Calculations on the (010) surface of Li2LuBiS4 (space group C2/m) (5.8 Å film) with DFT-PBEsol yield an IP of 4.78 eV.
With DFT-PBE, we obtain for a neutral gallium vacancy (V<sub>Ga</sub>) in AlGaScN<sub>3</sub> (space group P3m1) (24-atom host supercell) a mean radial displacement of the defect's first coordination shell (positive outward) of 0.098 Å and a maximum atomic displacement in the host lattice of 0.119 Å.
Calculations on the (100) surface of SnSb (space group I-4m2) (8.9 Å film) with DFT-PBEsol yield a mean nearest-neighbor separation of 2.985 Å, a film thickness measured between the outermost atomic centers of 5.897 Å and a minimum atomic pair distance r<sub>min</sub> of 2.972 Å.
Calculations on the (110) surface plane of SnPtCdLi (space group F-43m) (slab thickness = 6.9 Å) with DFT-r2SCAN yield a workfunction of 4.15 eV.
Calculations on the (11-20) surface of RuNi (space group R-3m) (6.5 Å film) with DFT-PBEsol yield a density of electronic states g(E) within roughly 0.2 eV on either side of the Fermi level of 1.750 states/eV per atom.
With MACE-MPA-0 (machine-learned potential), we obtain for a neutral P vacancy (site 4 of 5) in Ga2Al3P5 (space group Cm) (30-atom cell, from the pure elements) a ΔE<sub>f</sub> of 3.16 eV.
Calculations on Ca<sub>3</sub>GeS (space group Imma) with MACE-MPA-0 (machine-learned potential) yield an enthalpy of formation of -1.07 eV atom⁻¹.
Experiment gives bulk BaTa2O6 (orthorhombic) a band gap of 4.1 eV. Calculations on the (100) surface of BaTa2O6 (space group Pbam) (12.2 Å film) with DFT-PBE yield a theoretical E<sub>g</sub> of 2.52 eV.
Calculations on a neutral selenium vacancy (V<sub>Se</sub>) (next to 3 Nb) in NbFeSe<sub>4</sub> (space group P-6m2) (24-atom host supercell) with PBE+D3(BJ) yield a density of electronic states g(E) within roughly 0.4 eV on either side of the Fermi level of 0.576 states/eV per atom, a spin polarization near the Fermi level of -8.13 %, a total spin moment m<sub>s</sub> of the cell of 6.28 Bohr magnetons and a largest on-site spin moment of 1.656 Bohr magnetons.
As measured, PbCsBr3 (Pnma) has a volume of 39.83 Å³/atom (diffraction). Calculations on PbCsBr<sub>3</sub> (space group I4/mcm) with PET-MAD-S 1.6 (machine-learned potential) yield a volume of 40.6 A^3/atom.
In experiments on bulk KO3Cl (P21/m), the band gap is 8.0 eV (reflection and photoemission yield spectra). With HSE06@PBE, we obtain for the (100) surface plane of KO<sub>3</sub>Cl (space group Pnma) (slab thickness = 20.7 Å) a theoretical E<sub>g</sub> of 6.91 eV.
In the lab, Sn3N4 (Fd-3m) shows an ionisation energy of 5.9 eV (film). Calculations on the (0001) surface plane of β-Sn<sub>3</sub>N<sub>4</sub> (slab thickness = 8.6 Å) with DFT-PBEsol yield an IP of 5.79 eV.
With MACE-MPA-0+D3(BJ) (machine-learned potential), we obtain for LaOBiS<sub>2</sub> (space group P4/nmm) a volume of 22.3 A^3/atom.
Experimentally, TiO2 (rutile, P42/mnm) has an electron affinity of 3.9 eV (approximate). With DFT-HSE06, we obtain for the (001) surface of rutile TiO2 (space group P42/mnm) (7.4 Å film) an EA of 3.50 eV.
With rVV10, we obtain for a two-dimensional structure of Sn<sub>2</sub>MgGeO<sub>4</sub> (space group Pm) (1 layer thick) a mean nearest-neighbor separation of 2.054 Å, a height difference Δz between the highest and lowest atoms of 2.392 Å, a unit-cell parameter a of 4.039 Å and a lattice parameter b of 7.238 Å.
Calculations on TeSeO<sub>6</sub> (space group P2<sub>1</sub>/c) with PBE+D3(BJ) yield a CBM effective mass of 0.62 m_e.
Calculations on In<sub>6</sub>Se<sub>3</sub>Te<sub>2</sub>S (space group Cm) with PBE+D3 (remark: doubtful: it includes the strain energy of another functional's geometry) yield an enthalpy of formation of -0.47 eV atom⁻¹.
With HSE03, we obtain for the (110) surface plane of NbP (space group I4<sub>1</sub>md) (slab thickness = 14.2 Å) (remark: doubtful: the gap is so narrow that the bands may be crossed or inverted) a theoretical minimum direct band gap of 0.187 eV.
Calculations on SnSi<sub>2</sub>C<sub>3</sub> (space group Imm2) with DFT-PBE yield a unit-cell parameter a of 3.241 Å, a lattice parameter b of 9.766 Å and a length of lattice vector c of 4.621 Å.
Calculations on Zr<sub>2</sub>CSn MAX phase with DFT-PBE yield a density of electronic states g(E) within roughly 0.2 eV on either side of the Fermi level of 0.378 states/eV per atom.
With DFT-PBE, we obtain for rhodium-site copper (Cu<sub>Rh</sub>) in CsCl-type AlRh (1 in every 16 substituted) a density of electronic states g(E) within roughly 0.4 eV on either side of the Fermi level of 0.357 states/eV per atom.
With DFT-PBE, we obtain for the (010) surface of fergusonite YNbO4 (space group C2/c) (10.9 Å film) (remark: doubtful: it includes the strain energy of another functional's geometry) a surface energy γ of 1.06 J m⁻².
With DFT (LDA), we obtain for the (001) surface of tetragonal WSi2 (space group I4/mmm) (11.7 Å film) (remark: doubtful: it includes the strain energy of another functional's geometry) a surface energy γ of 2.86 J m⁻².
Calculations on the (11-20) surface plane of GaAuSc (space group P6<sub>3</sub>mc) (slab thickness = 4.4 Å) with DFT-r2SCAN yield a workfunction of 4.24 eV.
Calculations on a neutral phosphorus antisite on the gallium site (P<sub>Ga</sub>) (next to 4 As) in Ga<sub>2</sub>In<sub>3</sub>P<sub>2</sub>As<sub>3</sub> (space group R3m) (30-atom host supercell) with DFT-r2SCAN yield a mean radial displacement of the defect's first coordination shell (positive outward) of 0.038 Å and a maximum atomic displacement in the host lattice of 0.090 Å.
With DFT-r2SCAN, we obtain for As substituting for P (site 3 of 3) in Sr2Cu6P5 (space group I4/mmm) (10% As) a unit-cell parameter a of 4.106 Å, a length of lattice vector c of 24.68 Å, a mean distance between the dopant and its 5 nearest neighbours of 2.508 Å and a ΔV/V (per-atom volumes) of 1.278 %.
With DFT (LDA), we obtain for Ga<sub>2</sub>LiNaTe<sub>4</sub> (space group I-4) an enthalpy of formation of -0.55 eV atom⁻¹.
With MACE-MPA-0 (machine-learned potential), we obtain for N substituting for C in VNbC2 (space group P-6m2) (1 in 18) an energy of substitution of -1.24 eV.
With DFT (LDA), we obtain for oxygen-site fluorine (F<sub>O</sub>) in cubic SnBaO<sub>3</sub> (space group Pm-3m) (1 in every 24 substituted) an energy of substitution of -0.23 eV.
Calculations on a neutral molybdenum antisite on the selenium site (Mo<sub>Se</sub>) (site 2 of 4) in Mo<sub>3</sub>WS<sub>4</sub>Se<sub>4</sub> (space group Pm) (24-atom host supercell) with rev-vdW-DF2 yield a total spin moment m<sub>s</sub> of the cell of 2.001 Bohr magnetons and a largest on-site spin moment of 1.553 Bohr magnetons.
With PET-OMAD-S (machine-learned potential), we obtain for the (001) surface of rock-salt MgS (space group Fm-3m) (7.8 Å film) a surface energy γ of 0.47 J m⁻².
With MACE-MPA-0 (machine-learned potential), we obtain for Mg2TiGeO6 (space group R3) a K<sub>0</sub> of 158 GPa.